With GGA-PBE, we obtain for intermetallic Nb2Co3Ag (space group #166) (remark: doubtful) a lattice constant c of 12.60 Å.
Calculations on strontium gallium silicide (SrGaSi2) (space group #123) (under an applied pressure of 0.5 GPa) with r²SCAN (remark: doubtful) yield a lattice constant c of 4.302 Å.
Calculations on lithium manganese iron oxide (Li2MnFeO4) (space group #3) (+0.75% [010] uniaxial strain) with GGA-PBEsol (remark: doubtful) yield a lattice constant c of 4.083 Å and a longest distance from Fe to its first shell of neighbours of 2.124 Å.
Calculations on Zr3N2 (space group R-3c) (-1.5% biaxial strain in the (10-10) plane) with r²SCAN yield a lattice constant c of 15.47 Å, a density of 7.063 g/cm³, a mean distance to the nearest neighbour of 2.234 Å, a shortest distance from Zr to its first shell of neighbours of 2.228 Å and a longest distance from Zr to its first shell of neighbours of 2.307 Å.
Measurements on InSb (P63mc) find a = 4.571, c = 7.522 Å (nanostructure, X-ray diffraction). Measurements on unstrained InSb (F-43m) find a density of 5.775 g/cm³ (298 K). With GGA-PBE, we obtain for wurtzite InSb (+2.4% [11-20] uniaxial strain) a lattice constant c of 7.671 Å, a density of 5.319 g/cm³, a mean distance to the nearest neighbour of 2.872 Å, a shortest distance from In to its first shell of neighbours of 2.872 Å, a longest distance from In to its first shell of neighbours of 2.892 Å and a mean transverse strain of -0.636 %.
With rev-vdW-DF2, we obtain for Ga2NP (space group P-6m2) (remark: doubtful) a lattice constant c of 7.039 Å.
Calculations on lutetium indium gallium oxide (LuInGa2O6) (space group #164) with GGA-PBEsol (remark: doubtful) yield a lattice constant c of 11.82 Å and a mean distance from the Lu site to its 6 nearest neighbours of 2.193 Å.
Measurements on unstrained GaP (F-43m) find a density of 4.13 g/cm³ (theoretical density). With GGA-PBEsol, we obtain for gallium phosphide (GaP) (space group #166) (biaxially strained by -1% in the (11-20) plane) a lattice constant c of 18.88 Å, a density of 4.203 g/cm³, a mean distance to the nearest neighbour of 2.273 Å, a shortest distance from P to its first shell of neighbours of 2.194 Å, a longest distance from P to its first shell of neighbours of 2.363 Å and a strain normal to the (11-20) plane of 0.527 %.